Simulation summary

Compound; Space group; Case; measured; Functional; Calculated Eg^dir [eV]
K₂Ce(PO₄)₂; I4₁/amd, tetragonal; geometry optimized with r2SCAN; K2Ce(PO4)2 (P21/c): band gap = 2.46 eV (optical absorption); G₀W₀@r2SCAN; 3.74
CaTiF₆ (calcium hexafluorotitanate); Fm-3m, cubic; -; -; GW (G₀W₀@r2SCAN); 9.36